When AgGa0.5In0.5Te2 (alloy, I-42d) is measured, the band gap is 1.14 eV (film, optical absorption).
Q: What does r2SCAN+rVV10 give for Ag2InGaTe4 in I-4?
A: The calculated minimum direct band gap is 0.69 eV.

Task: estimate the DFT-HSE06 result for spinel Y2CdSe4 in Fd-3m.
Answer: calculated minimum direct band gap 1.49 eV and bandgap calculated with spin–orbit coupling (SOC) 1.34 eV